r²SCAN, with a core hole predicts that CsRh2As2 [I4/mmm, #139] has a mean Rh 3d5/2 binding energy with a core hole of 307.68 eV and a range of the Rh 3d5/2 binding energies over the sites of 0.00 eV.
r²SCAN+rVV10 predicts that BaLaAgCl6 [P3] has a lowest optical vibration at Γ of 22 cm⁻¹, a highest vibration at Γ, with the longitudinal shift of 236 cm⁻¹ and a mean frequency of the polar vibrations of 46 cm⁻¹.
r²SCAN+rVV10 predicts that K3GaBr4 [Pm-3m, #221] has an energy of formation of -1.6 eV per atom.
r2SCAN predicts that NaAgY2S4 [Imma, #74] has a calculated band gap of 2.1 eV.
PBEsol predicts that BaHoCo2O6 [R3] has a volume of 11 Å³ per atom.
GW (G0W0 from r²SCAN) gives vanadia (V2O5) [Cc, #9] a calculated band gap of 3.0 eV. As measured, V2O5 (orthorhombic alpha-V2O5, Pmmn) has an optical gap of 2.47 eV (powder, UV-Vis absorption).
HSE06+D3 gives NaScCl4 [P2/c, #13] a net moment of 0.0 μB per atom.
r2SCAN gives ThB6 [Pm-3m] a resistivity at 300 K of a square wire 8 nm wide in r2SCAN of 20.4 μΩ cm.
PBEsol+DMFT at 600 K with a fixed double counting gives Ta2Mn3OsC [P4/mmm, #123] (double counting: fixed, kelvin: 600) a magnetic ions' share of the states at the poorer edge of the gap by DMFT, taken as 0 if there is no gap or a wide band sets it of 0.0 %.
r²SCAN+rVV10 predicts that Cs2TiO2F2 [Imm2, #44] has a volume of 19 Å³ per atom.
r²SCAN, of the electrons alone gives BiHgSbS4 [Cm, #8] a birefringence of 0.503 and a refractive index of 2.984.
PBEsol predicts that ScZrB2C [R3m, #160] has a resistivity at 300 K of 16 μΩ cm.
r2SCAN gives magnesium indium oxide (MgIn2O4) [Imma, #74] a mean electron mass of 0.25 electron masses.
r2SCAN predicts that FeSi-type PdAl has a phonon-limited resistivity at 300 K along the best direction in r2SCAN of 13.54 μΩ cm, a ratio of the highest to the lowest resistivity by direction in r2SCAN of 1, a phonon-limited resistivity at 77 K by Ziman's formula of 1.82 μΩ cm, a rise of the phonon-limited resistivity with temperature at 300 K in r2SCAN of 0.38 % per K, a Drude lifetime of the electrons at 300 K in r2SCAN of 20.4 fs and a plasma energy in r2SCAN of 4.21 eV.
r2SCAN predicts that Mn3Pd3Ge2As [P-62m, #189] has a spin polarisation of the current of 66 %, a lowest plasma frequency of any direction of 3.51 eV, a highest plasma frequency of any direction of 4.08 eV, a resistivity times mean free path of 18.8 10⁻¹⁶ Ω m², a resistivity times mean free path, along the best axis of 15.7 10⁻¹⁶ Ω m² and a resistivity times mean free path, along the worst axis of 20.9 10⁻¹⁶ Ω m².
r2SCAN predicts that KGa3 [I-4m2, #119] has a calculated Kane energy of the transition across the least direct gap of 0.28 eV and a calculated height of the onset of absorption above the band gap of 0.11 eV.
HSE06 gives CsH3 [P4/mmm] a net moment of 0.0 μB per atom.
HSE06 predicts that lead fluorochloride (PbClF) [F-43m, #216] has a calculated band gap of 4.9 eV. Experiment gives PbClF (P4/nmm) a band gap of 5.2 eV (single crystal, reflection spectroscopy).
PBE predicts that Li2PdSe2 [Immm] has a density of 4.28 g/cm³, an energy above competing phases of 93 meV/atom and a cohesive energy of 3.24 eV/atom.
r²SCAN+rVV10 gives titanium tritelluride (TiTe3) [P2_1/m, #11] (spin polarisation off) a calculated band gap of 0.0 eV.
r2SCAN gives Ca2PtTiO6 [P2_1/c, #14] a volume of 11 Å³ per atom.
r2SCAN predicts that Tl2VO2F3 [Cm, #8] has an energy above competing phases of 25 meV/atom.
r²SCAN+rVV10 predicts that SrAtF [P4/nmm, #129] has a calculated band gap of 3.9 eV.
Boltzmann equation in r²SCAN+rVV10 gives Fr4CdP2 [R-3m] (temperature: 300) a mean lattice thermal conductivity in r2SCAN with dispersion forces at 300 K of 0.54 W/(m K).
perturbation theory for phonon-assisted absorption (PBEsol, moved to HSE06's band edges) predicts that SrAlSiH [P3m1, #156] has a phonon-assisted absorption coefficient just above the gap of 129.9 per cm and a phonon-assisted absorption coefficient 0.2 eV above the gap at 10 K of 57.5 per cm.
r²SCAN+rVV10 gives Na2CdSe2 [Cmc21] a cooling rate of a hot electron by polar phonons of 1.218 eV/ps, a time between a hot electron's emissions of polar phonons of 12.4 fs, a mass of a hot electron of 0.210 mₑ, a cooling rate of a hot hole by polar phonons of 3.541 eV/ps, a time between a hot hole's emissions of polar phonons of 4.2 fs and a mass of a hot hole of 1.378 mₑ.
derived from HSE06 and from r²SCAN's bands fitted to HSE06's (with spin-orbit coupling) gives RbSnSiH [P3m1, #156] (temperature: 300, bands: hse06, carriers: electrons, doping: 19) a calculated band gap with spin-orbit coupling of 1.47 eV.
r2SCAN predicts that Th2CH3 [P-3m1, #164] has a density of 10.14 g/cm³, an energy above competing phases of -3 meV/atom, a cohesive energy of 5.02 eV/atom and a states at Fermi level of 0.28 per eV per atom.
r2SCAN predicts that FeOCl-type zirconium nitride chloride has a density of 3.78 g/cm³, an energy above competing phases of 40 meV/atom and a cohesive energy of 6.01 eV/atom.
r2SCAN predicts that KPt2N [P4/mmm] has a net moment of 0.0 μB per atom.
r²SCAN, of the electrons alone, at long wavelengths predicts that scheelite-type rubidium perrhenate has a refractive index of 1.602 and a birefringence of 0.026.
r²SCAN+rVV10 gives Hg4BrF [I4mm] a volume of 32 Å³ per atom.